Calculations on rhombohedral Ga₅Co₆Ge₂ (R3̄m) with r2SCAN meta-GGA yield a bulk modulus of 175 GPa.
With DFT (PBEsol), we obtain for rhombohedral SmTlTe₂ (R3̄m) a PBEsol energy gap between non-f states at the valency found in the Hubbard-I limit of 0.4 eV.
Calculations on LiLu2NbO6 (Pmn21) with HSE06 hybrid DFT yield a formation energy of -3.2 eV per atom.
In the lab, TiC (Fm-3m) shows a formation enthalpy of -183.5 kJ/mol (298 K). With r2SCAN meta-GGA, we obtain for hexagonal titanium carbide (P6₃/mmc) a formation energy of -0.5 eV per atom.
Measurements on AuMn2 (I4/mmm) find a volume of 15.76 Å³/atom (diffraction). Calculations on monoclinic AuMn₂ (C2/c) with r2SCAN meta-GGA yield a cell volume per atom of 16 Å^3/atom.
As measured, Cu3SbS4 (I-42m) has an optical gap of 0.9 eV (roughly, at room temperature, by diffuse reflectance, on a polycrystal), a band gap of 0.74 eV (famatinite, 298 K) and a density of 4.687 g/cm³ (famatinite, 298 K, mineral, pycnometric). With HSE06 hybrid DFT, we obtain for famatinite Cu₃SbS₄ (I4̄2m) a calculated lowest direct bandgap of 0.83 eV, a calculated electronic band gap E_g with SOC included of 0.81 eV and a calculated density of 4.64 g/cc.
With r2SCAN+rVV10, we obtain for orthorhombic LaSbTe (Pnma) a calculated density of 6.87 g/cc, an energy relative to the most stable decomposition products of -104 meV per atom, a cohesion energy of 4.67 eV per atom and a N(E_F) of 0.054 per eV per atom.
Calculations on orthorhombic FeBa₂O₄ (Cmce) with r2SCAN+U fit to orders, mean field yield a T_C^MFA (total-energy mapping) of 354 K.
Calculations on monoclinic Ca₂C₃ (C2/m) with HSE06 hybrid DFT yield a calculated VBM–CBM gap of 1.8 eV.
Calculations on trigonal Tc₂TiBa₃O₉ (P3̄m1) with r2SCAN meta-GGA yield a largest atomic magnetic moment of 1.50 μ_B, a magnetisation μ_0M of 0.00 T and an energy change from FM to the most stable non-FM ordering of -292 meV per magnetic atom.
In the lab, Fe3Se4 (C2/m) shows a band gap of 0 eV (metallic, no gap). Calculations on tetragonal triiron tetraselenide (I4̄2m) with HSE06 hybrid DFT yield a calculated VBM–CBM gap of 1.4 eV.
Calculations on orthorhombic SnSrN₂ (Pna2₁) with r2SCAN meta-GGA yield a cell volume per atom of 18 Å^3/atom.
With DFT (PBE), we obtain for hexagonal CoCsBr₃ (P6₃/mmc) a calculated VBM–CBM gap of 0.5 eV.
Calculations on hexagonal InPtLu (P6̄2m) with DFT (PBE) yield a cell volume per atom of 21 Å^3/atom.
With r2SCAN meta-GGA, we obtain for hexagonal TlZnBa (P6₃/mmc) a calculated density of 7.00 g/cc, an energy relative to the most stable decomposition products of 80 meV per atom, a cohesion energy of 2.20 eV per atom and a N(E_F) of 0.60 per eV per atom.
Calculations on Rh2VSb (I4/mmm) with r2SCAN meta-GGA yield a total magnetic moment per atom of 0.0 μB per atom.